| Compound | Space group | System | lab value | Theory | Remark | Calculated direct gap E<sub>g</sub>,dir [eV] |
|---|---|---|---|---|---|---|
| InGaAlAs3 | - | (010) film, about 10 Å thick ({100} on the underlying tetragonal axes), with Sb for the outermost As | - | HSE06@PBE | - | 1.047 |
| Bi2Se3 | Pnma | (100) surface, 11.7 Å film | bulk Bi2Se3 (tetradymite, R-3m): band gap = 0.27 eV (298 K) | LDA | - | 0.947 |
| beta-Ge<sub>3</sub>N<sub>4</sub> | - | (0001) face, 4.7 Å thin film | - | HSE06@PBE | - | 1.365 |
| Li<sub>2</sub>Te | - | slab model of the (111) surface, thickness ≈ 11 Å, In substituted for the outermost Li | - | PW91+U | - | 1.909 |
| HfO<sub>2</sub> | Pca2<sub>1</sub> | (100) face, 7.8 Å thin film | bulk HfO2 (phase not stated): smallest direct gap = 5.9 eV | optB86b-vdW | doubtful: the cells may differ in a second way, such as a distortion that only some of them made, so their differences needn't come from the stated change | 4.048 |
| Th2S3-type Ti<sub>2</sub>O<sub>3</sub> | Pnma | - | - | PBE | doubtful: the gap is so narrow that the bands may be crossed or inverted | 0.201 |
| tetragonal ZrO<sub>2</sub> | - | (100) face, 7.2 Å thin film | ZrO2 (tetragonal, P42/nmc): smallest direct gap = 5.87 eV (film, nanostructure, 5 nm layers in Al2O3 nanolaminate, Al2O3 absorption subtracted, optical transmission and reflection) | PBE | - | 3.586 |
| ordered Sc<sub>0.6</sub>Al<sub>0.4</sub>N | C2/m | - | - | vdW-DF-C09 | - | 1.505 |
| MgO | - | slab model of the (001) surface, film thickness ~8 Å | - | WC | - | 3.746 |
| rhombohedral BiI<sub>3</sub> | - | 2D sheet, 1 layer thick | bulk BiI3 (R-3): smallest direct gap = 1.96 eV (single crystal, spectroscopic ellipsometry) | PBEsol+D3(BJ) | - | 2.610 |
| InGaSSe | R3m | - | - | PBE+D3(BJ) | - | 0.535 |
| β-Si<sub>3</sub>N<sub>4</sub> | P6<sub>3</sub>/m | (0001) face, 4.4 Å thin film | bulk Si3N4 (γ, spinel, Fd-3m): band gap = 5.05 eV | WC | - | 1.343 |
| Ga<sub>2</sub>Al<sub>2</sub>SiO<sub>8</sub> | C2/m | (001) face, 22.3 Å thin film | - | PBEsol | - | 1.837 |
| CdZnS2 | P3m1 | (11-20) surface, 9.8 Å film | - | PBE+D3 | - | 2.035 |
| BaTlSiH | P3m1 | (11-20) face, 6.8 Å thin film | - | HSE06@PBE | - | 0.923 |
| HfTiO4 | P-421m | - | - | HSE06 | - | 3.943 |